First-principles data

cubic FeNi [#221] was studied in GGA-PBEsol, where its magnetic moment equals 1.7 μB/atom. In the lab, FeNi (alloy, Fm-3m) shows a saturation moment per atom of 1.64 μB (magnetic induction). Within optB88-vdW, trigonal Co4Fe3Ni2Si3 [#164] (+2% biaxial strain in the (0001) plane) is found to have a magnetic moment of 1.1 μB/atom. Ta4Mo2RuCo [R-3m] (+2% biaxial strain in the (0001) plane) was studied in GGA-PBE, where its magnetic moment equals 0.1 μB/atom. Within DFT-LDA, PbMnCl6 [Pmma] (on the lattice of PbTiCl6) is found to have a magnetic moment of 0.5 μB/atom.